As measured, CaAl2SiO6 (alloy, C2/c) has a Debye temperature of 820 K (calorimetric, T^3 law applied to the lowest-temperature adiabatic heat capacities). CaAl2SiO6 in C2 was studied in DFT-r2SCAN, where its Pugh's ratio B/G equals 1.70, its vl equals 8.83 km s⁻¹, its vt equals 5.07 km s⁻¹, its average sound velocity equals 5.63 km s⁻¹, its Debye temp. equals 765 K and its minimum lattice contribution to the thermal conductivity equals 2.2 W/mK.

Sc3Co2Al in P4/mmm was studied in DFT-r2SCAN (remark: metallic, and in good metals electrons carry most of the heat), where its Pugh's ratio B/G equals 1.43, its vl equals 6.23 km s⁻¹, its vt equals 3.74 km s⁻¹, its average sound velocity equals 4.14 km s⁻¹, its Debye temp. equals 480 K and its minimum lattice contribution to the thermal conductivity equals 1.2 W/mK.

Y3VPd12 in P4/mmm was studied in DFT-r2SCAN (remark: metallic, and in good metals electrons carry most of the heat), where its Pugh's ratio B/G equals 2.30, its vl equals 4.78 km s⁻¹, its vt equals 2.51 km s⁻¹, its average sound velocity equals 2.81 km s⁻¹, its Debye temp. equals 328 K and its minimum lattice contribution to the thermal conductivity equals 0.84 W/mK.

Within DFT-r2SCAN, Ba7In(BO3)6 in R-3 (remark: metallic, and in good metals electrons carry most of the heat) is found to have a Pugh's ratio B/G of 2.34, a vl of 4.53 km s⁻¹, a vt of 2.36 km s⁻¹, an average sound velocity of 2.64 km s⁻¹, a Debye temp. of 318 K and a minimum lattice contribution to the thermal conductivity of 0.84 W/mK.

cubic Rb2GeF6 in Fm-3m was studied in DFT-r2SCAN, where its Pugh's ratio B/G equals 2.29, its vl equals 2.91 km s⁻¹, its vt equals 1.53 km s⁻¹, its average sound velocity equals 1.71 km s⁻¹, its Debye temp. equals 198 K and its minimum lattice contribution to the thermal conductivity equals 0.50 W/mK.

PtCrHfO6 in P4_2nm was studied in DFT-r2SCAN, where its Pugh's ratio B/G equals 2.57, its vl equals 6.48 km s⁻¹, its vt equals 3.28 km s⁻¹, its average sound velocity equals 3.67 km s⁻¹, its Debye temp. equals 492 K and its minimum lattice contribution to the thermal conductivity equals 1.5 W/mK.

FeBPO4(OH)2 in P3221 was studied in r2SCAN+U, where its Pugh's ratio B/G equals 2.47, its vl equals 6.81 km s⁻¹, its vt equals 3.49 km s⁻¹, its average sound velocity equals 3.91 km s⁻¹, its Debye temp. equals 551 K and its minimum lattice contribution to the thermal conductivity equals 1.7 W/mK.

Ti5MnFe4 in P4/mmm was studied in DFT-r2SCAN (remark: metallic, and in good metals electrons carry most of the heat), where its Pugh's ratio B/G equals 1.72, its vl equals 6.82 km s⁻¹, its vt equals 3.90 km s⁻¹, its average sound velocity equals 4.33 km s⁻¹, its Debye temp. equals 552 K and its minimum lattice contribution to the thermal conductivity equals 1.5 W/mK.